Simulation summary

anatase-type O₂Sn in I4₁/amd, tetragonal
functional: PBEsol
remark: without LO-TO splitting
highest phonon wavenumber at q = 0 (without LO–TO splitting): 724 cm-1
measured: O2Sn (P42/mnm): highest zone-centre phonon = 781 cm⁻¹ (Raman)

AlB₅N₆ in R32, rhombohedral, (0001) plane strained biaxially by +2%
functional: GFN1-xTB (tight binding)
hole effective mass (harmonic mean over directions): 1.421 m0
strain-induced change in total energy: 21.15 meV per atom
direction-averaged in-plane stress σ_ip (positive for tension): 15.96 GPa

BaSn₂Zn₂ in P4/nmm, tetragonal
functional: PBE+D3(BJ)
remark: doubtful
N(E) within ~0.2 eV of E_F: 0.272 states/eV per atom

half-Heusler CoNbSb, (001) plane strained biaxially by +0.8%
functional: r²SCAN
lowest zone-centre optic mode frequency (negative when imaginary): 186.0 cm-1

Fe in Fm-3m
functional: PBE
remark: doubtful
bulk elastic modulus: 287 GPa
measured: Fe (cubic): bulk modulus = 166.93 GPa (298 K)

AlLa₂O₆Sc in I4/m, tetragonal
functional: PBEsol
volume: 11.9 A^3/atom

BaO₂STi in Pmm2, orthorhombic, under biaxial strain of -2.4% in the (010) plane, other dimensions fixed
functional: PBE
strain-induced change in total energy: 12.78 meV per atom
direction-averaged in-plane stress σ_ip (positive for tension): -4.843 GPa

InP
functional: PBEsol
hole effective mass (harmonic mean over directions): 0.111 m0
measured: hole mass = 0.6 m_e (zincblende)

C₂NbTa in R3̄m, rhombohedral
functional: PBEsol
N(E_F): 0.342 states/eV per atom
average Fermi velocity: 8.190 10⁵ m/s

Co2Pd in P-3m1, -3% biaxial strain in the (0001) plane
functional: MACE-MPA-0 (machine-learned potential)
remark: without LO-TO splitting
highest phonon wavenumber at q = 0 (without LO–TO splitting): 260 cm-1

Fe₄N in P4̄3m, cubic
functional: revTPSS
magnetic moment: 1.84 Bohr magnetons per atom
measured: Fe4N (γ', Pm-3m): saturation moment per atom = 1.8 μB (0 K)

GaIn₂Sb₃ in I4̄m2, tetragonal, (001) plane strained biaxially by +2%
functional: PBE
ε_⊥ (normal to the (001) plane): -2.021 %

Al₅GaP₆ in Pmm2, orthorhombic
functional: PBEsol
remark: without LO-TO splitting
highest phonon wavenumber at q = 0 (without LO–TO splitting): 454 cm-1

AlGaRu₂ in Fm3̄m, cubic, keeping the GaNi₂Al lattice
functional: r²SCAN
bulk elastic modulus: 381 GPa

MnS in R-3m
functional: MS2
conduction-band effective mass: 0.76 m0

Si₂Sn in P6/mmm, hexagonal
functional: PBE
theoretical density: 4.749 g cm⁻³
mean distance to the closest neighbouring atom: 2.675 Å
lattice parameter a: 4.232 Å
lattice parameter c: 3.943 Å
shortest Sn nearest-neighbor distance: 3.139 Å

GeN₈Si₂Sn₃ in C2, monoclinic, (001) plane strained biaxially by +1.5%
functional: PBEsol
conduction-band effective mass: 0.20 m0

B3 MgO
functional: r2SCAN+D4
Voigt-Reuss-Hill Poisson ratio ν_VRH: 0.324
polycrystalline P-wave velocity: 8.383 km/s
aggregate shear-wave velocity V_S: 4.276 km/s
Debye temperature derived from elastic moduli: 627.3 K
measured: MgO (Fm-3m): Poisson's ratio = 0.18 (298 K), longitudinal speed of sound = 9.71 km/s (Voigt-Reuss-Hill average of measured elastic constants), transverse speed of sound = 5.968 km/s (polycrystal, 99.95% dense, 295 K, ultrasonic interferometry), Debye temperature = 946 K (limit as T approaches 0 K)

GaInN₂ in P3m1, trigonal, (0001) plane strained biaxially by -1.5%
functional: r²SCAN
strain-induced change in total energy: 6.126 meV per atom
direction-averaged in-plane stress σ_ip (positive for tension): -4.920 GPa

B2 NiZn
functional: PW91
N(E) within ~0.2 eV of E_F: 0.578 states/eV per atom
average Fermi velocity: 4.843 10⁵ m/s

FeLaSe₃ in Pm3̄m, cubic, keeping the LaFeS₃ lattice
functional: PBE
magnetic moment: 0.49 Bohr magnetons per atom

cubic BaF₂ in Fm3̄m, cubic, under biaxial strain of -3% in the (110) plane, other dimensions fixed
functional: PBE
remark: without LO-TO splitting
highest phonon wavenumber at q = 0 (without LO–TO splitting): 265 cm-1
measured: unstrained BaF2 (fluorite, Fm-3m): highest zone-centre phonon = 240.9 cm⁻¹ (single crystal, 300 K, Raman spectroscopy)

CuInS2 in P3m1
functional: PBE
structural energy difference relative to the I4̄2d form: 73.15 meV per atom

Sn2BiNbO6 in Pmm2
functional: MACE-MPA-0 (machine-learned potential)
volume: 17.6 A^3/atom

Pt4Bi7Sb in R3, -1.6% biaxial strain in the (0001) plane
functional: PBEsol
ε_⊥ (normal to the (0001) plane): 1.872 %

S₅SeSn₂V in P3m1, trigonal, under uniaxial strain of -2.4% in the [11̄00] direction, other dimensions fixed
functional: rev-vdW-DF2
magnetic moment: 0.11 Bohr magnetons per atom

Sn in P6₃/mmc, hexagonal
functional: LDA
Debye temperature derived from elastic moduli: 222.0 K
measured: Sn (phase not stated): Debye temperature = 199 K (limit as T approaches 0 K)

O₆Sr₂TiZr in P4/mmm, tetragonal
functional: PET-OMat-S (machine-learned potential)
volume: 13.4 A^3/atom

Ga2Se2Te in R-3m
functional: LDA
bulk elastic modulus: 50 GPa

AgMnO₂ in P6₃/mmc, hexagonal
functional: PBE
magnetic moment: 1.00 Bohr magnetons per atom

AlInO₆Zn₃ in R3m, rhombohedral, under uniaxial strain of -1% in the [0001] direction
functional: r²SCAN
theoretical band gap: 1.91 eV

InAl3Sb4 in Pmm2, -0.75% biaxial strain in the (100) plane
functional: PBE+D3(BJ)
strain-induced change in total energy: 1.113 meV per atom
direction-averaged in-plane stress σ_ip (positive for tension): -0.781 GPa